We ran optB88-vdW on AlB2-type LuB$_2$ and found that its unit-cell parameter a is 3.232 Å and its lattice parameter c is 3.708 Å. Experimentally, LuB2 (P6/mmm) has a = 3.246, c = 3.704 Å (hexagonal).
We ran PBE0 on δ3-MoN and found that its calculated band gap E$_g$ is 0.00 eV. Measurements on it find a band gap of 0 eV (a metal, no gap).
When LiGaO2 [Pna21] is calculated with DFT-PBEsol, the formation energy from the elements is -2.07 eV/atom.
When Mn2ZnAs2 [P-3m1] is calculated with optB86b-vdW, the unit-cell parameter a is 3.910 Å and the lattice parameter c is 6.606 Å. Experimentally, it has a = 4.099, c = 6.572 Å (diffraction).
We ran RPBE on rock-salt NaI and found that its highest Γ-point phonon frequency including LO-TO splitting is 154 cm-1 and its ν$_{LO}$(Γ) is 154 cm-1. As measured, it has a zone-centre LO phonon of 182 cm⁻¹.
We ran CAM-B3LYP on kesterite Cu2ZnGeS4 [I-4] (on the r2SCAN structure) and found that its calculated band gap E$_g$ is 4.62 eV. When Cu2ZnGeS4 (I-4) is measured, the band gap is 2.11 eV (10 K, optical transmission).
We ran revTPSS on fluorite CdF2 [Fm-3m] and found that its c$_{33}$ is 175 GPa, its c$_{44}$ is 22.0 GPa and its c$_{66}$ is 22.0 GPa. Experiment gives it a C44 of 21.8 GPa (cubic).
We ran r2SCAN+rVV10 on cervantite (SbO$_2$) and found that its crystal cohesive energy is 4.40 eV/atom. As measured, SbO2 (phase not stated) has a cohesive energy of 4.1853 eV per atom (0 K).
We ran B3LYP on DyVO4 [I41/amd] and found that its c$_{33}$ is 314 GPa, its c$_{44}$ is 49.3 GPa and its c$_{66}$ is 20.3 GPa. In the lab, DyVO4 (I41/amd) shows a C66 of 15 GPa (tetragonal I4_1/amd, 298 K, Brillouin scattering).
When fluorite-type CoSi$_2$ is calculated with DFT (r2SCAN), the unit-cell parameter a is 5.318 Å. As measured, it has a = 5.36 Å (fluorite, 298 K).
We ran PBE+U on Co$_3$Al$_2$Si$_3$O$_{12}$ garnet and found that its formation energy from the elements is -2.58 eV/atom.
When sulvanite Cu3VS4 [P-43m] is calculated with revPBE, the unit-cell parameter a is 5.503 Å. Measurements on it find a = 5.37 Å (cubic, primitive cell).
We ran RPBE on B2 TiNi [No. 221] and found that its net magnetization is 0.00 μB per atom.
We ran revPBE+D3 on alpha-Bi$_2$O$_3$ and found that its calculated direct gap E$_g$^dir is 2.46 eV. As measured, Bi2O3 (β, tetragonal, P-421c) has a band gap of 2.58 eV.
When α-SnSe (r2SCAN+rVV10 optimized structure) is calculated with hybrid DFT (HSE06), the calculated direct gap E$_g$^dir is 1.30 eV. When it is measured, the smallest direct gap is 1.2 eV (orthorhombic, 300 K).
We ran AM05 on Li2EuGeS4 [I-42m] and found that its calculated band gap E$_g$ is 0.00 eV. In the lab, Li2EuGeS4 (I-42m) shows a band gap of 2.54 eV.
When spinel MnFe$_2$O$_4$ is calculated with RPBE, the unit-cell parameter a is 8.558 Å. Experiment gives MnFe2O4 (Fd-3m) a = 8.474 Å (spinel, synthetic).
We ran SCAN on marcasite CrSb$_2$ and found that its formation energy from the elements is -0.03 eV/atom.
When B2 ZrRu [No. 221] is calculated with revPBE+D3, the unit-cell parameter a is 3.221 Å. Measurements on ZrRu (Pm-3m) find a = 3.25 Å (CsCl type).
When Heusler Pd$_2$HfAl [No. 225] is calculated with rev-vdW-DF2, the formation energy from the elements is -0.82 eV/atom.
When 7M weberite Ca$_2$Ta$_2$O$_7$ is calculated with BLYP (remark: of the electrons alone, at long wavelengths), the index of refraction (n) is 2.14 and the refractive index anisotropy (Δn) is 0.0197.
When MoBr3 [Pmmn] is calculated with vdW-DF-cx, the spin magnetic moment of Mo is 1.47 μ_B.
When Heusler Co$_2$FeGa is calculated with rev-vdW-DF2, the formation energy from the elements is -0.21 eV/atom. As measured, it has a formation enthalpy of -103 kJ/mol, or -0.267 eV per atom (give or take 0.027, at 298 K, by direct synthesis calorimetry).
When bismuthinite (Bi$_2$S$_3$) is calculated with DFT-PBE, the mean atomic volume is 26.6 Å³ per atom. When Bi2S3 (Pnma) is measured, the volume is 25.35 Å³/atom (diffraction).
When BaSO$_4$ [No. 62] is calculated with LAK, the c$_{33}$ is 117 GPa, the c$_{44}$ is 5.2 GPa and the c$_{66}$ is 27.8 GPa.
When Pb$_7$Bi$_4$Se$_{13}$ [No. 12] is calculated with r2SCAN+D3, the unit-cell parameter a is 14.076 Å, the unit-cell edge length b is 4.228 Å, the lattice parameter c is 23.662 Å and the β is 96.78 degrees. In the lab, it shows a = 13.991, b = 4.262, c = 23.432 Å (300 K, on the paper's own axes).
When Mg2Si [Fm-3m] is calculated with hybrid DFT (HSE06) (remark: without LO-TO splitting), the ω$_{max}$(Γ) is 282 cm-1. As measured, it has a highest zone-centre phonon of 267 cm⁻¹ (at 300 K).
When rhombohedral CrBr$_3$ is calculated with DFT (r2SCAN) (remark: without LO-TO splitting), the ω$_{max}$(Γ) is 302 cm-1. Experimentally, it has a highest zone-centre phonon of 278 cm⁻¹ (rhombohedral BiI3 type, single crystal, Raman spectroscopy).
We ran PET-OMATPES (a learned potential that was trained on r2SCAN), at its own relaxed structure and not DFT's on Sc$_5$Ga$_3$ [No. 193] and found that its formation energy from the elements is -0.59 eV/atom. Experiment gives Sc5Ga3 (P63/mcm) a formation enthalpy of -475.2 kJ/mol (powder, 298 K, direct synthesis calorimetry).
When double perovskite Cs$_2$NaBiCl$_6$ (r2SCAN+rVV10 optimized structure) is calculated with r2SCAN+rVV10 with independent particles and HSE06's gap, where absorption reaches 1 per μm (remark: by direct transitions alone, 0.18 eV above the indirect gap), the calculated optical bandgap (E$_g$^opt) is 4.87 eV. In experiments on it, the optical gap is 3.1 eV (powder, diffuse reflectance).
When ilmenite (FeTiO$_3$) is calculated with DFT-PBEsol, the spin magnetic moment of Fe is 3.33 μ_B. Experimentally, it has an ordered moment of 4 μB (for Fe, approximate, neutron diffraction).
We ran r2SCANh on CaTaO$_2$N [No. 26] (at the r2SCAN geometry) and found that its calculated band gap E$_g$ is 2.63 eV. Experiment gives CaTaO2N (perovskite, Pnma) an optical gap of 2.4 eV (powder, from absorption onset wavelength, diffuse reflectance).